DFT results

crystal  symmetry  case  expt.  method  remark  mean atomic volume [Å³/atom]
Li2SrSe2  P-3m1, no. 164  -  -  PET-OMat-S (machine-learned potential)  -  23.4
L12 Pt3Sn  Pm-3m, no. 221  (111) in-plane biaxial strain of +1%  unstrained Pt3Sn (Pm-3m): volume = 16.00 Å³/atom (diffraction)  DFT-LDA  -  16.0
GaAlBAs3  P3m1, no. 156  (0001) in-plane biaxial strain of +3%  -  SevenNet-0 (machine-learned potential)  -  20.9
WMo2  P-1, no. 2  -  -  hybrid DFT (HSE06)  -  15.5
chalcopyrite zinc silicon arsenide  -  pressurized to 3 GPa  -  hybrid DFT (HSE06)  -  20.8
CsNa2Bi  Pmmn, no. 59  -  -  rVV10  -  40.9
Ga2Al2P3N  P3m1, no. 156  -  -  DFT (r2SCAN)  -  18.0
InGa3P3As  Amm2  -  -  AM05  -  22.5
RuRh  Pmma, no. 51  -  -  DFT (PBEsol)  -  13.4
CsCu3O2  P-3m1  -  volume = 21.65 Å³/atom (diffraction)  DFT (r2SCAN)  -  21.0
ordered Ta1.25Nb0.75Pt  I4mm, no. 107  -  -  PET-OMat-S (machine-learned potential)  -  17.5
ScBiSbInO6  R3  at 8 GPa  -  DFT (PBEsol)  -  12.9
MgTiN2  Pnma  -  -  DFT (r2SCAN)  -  11.4
Rb2CdCl2Br2  I4/mmm, no. 139  -  -  hybrid DFT (HSE06)  -  34.1
Mg5Si  P-62m, no. 189  -  -  DFT (PBEsol)  -  20.6
ordered In0.25Ga0.25Al0.5P0.5Sb0.5  P2, no. 3  -  -  MACE-MPA-0 (machine-learned potential)  -  26.3
Y4Au3Li  P4/mmm, no. 123  (001) in-plane biaxial strain of -2.4%  -  DFT (PBEsol)  -  22.4
KNbS2  P-6m2  -  KNbS2 (P63/mmc): volume = 19.65 Å³/atom (diffraction)  HSE03  -  19.9
AlNbO4  F-43m  -  -  OFR2  -  23.6
ordered Ba0.5Sr0.5FeS3  Fm-3m, no. 225  -  -  DFT (r2SCAN)  doubtful  20.9
MgCd2WN4  I-42m, no. 121  -  -  DFT (r2SCAN)  -  14.5
TiV2Mo  Fm-3m, no. 225  -  -  PET-OMAD-S (machine-learned potential)  -  14.2
Cd3PbSeTe3  R3m, no. 160  -  -  vdW-DF2  -  40.3
Mn4Rh4Bi3Sb  P-43m, no. 215  -  -  hybrid DFT (HSE06)  -  20.2
ordered BaHf0.5Zr0.5O3  Fm-3m, no. 225  -  -  DFT (PBEsol)  -  14.5
Ta2V2CN  Pm, no. 6  -  -  DFT (PBEsol)  -  12.0
D0a NbNi3  -  -  volume = 12.44 Å³/atom (diffraction)  BLYP  -  12.9
CaLi2In  Fm-3m, no. 225  -  -  PET-OMAD-S (machine-learned potential)  -  21.3
CuAl  Cmme  -  CuAl (C2/m): volume = 14.03 Å³/atom (diffraction)  DFT (PBEsol)  -  13.1
MgCd4Te5  I-4m2  -  -  r2SCANh  -  34.8
ordered In0.75Al0.25P0.25As0.75  Pmm2, no. 25  pressurized to 4 GPa  -  r2SCAN+SOC  -  24.8
La2Y3LiS8  P1, no. 1  -  -  DFT (PBEsol)  -  20.8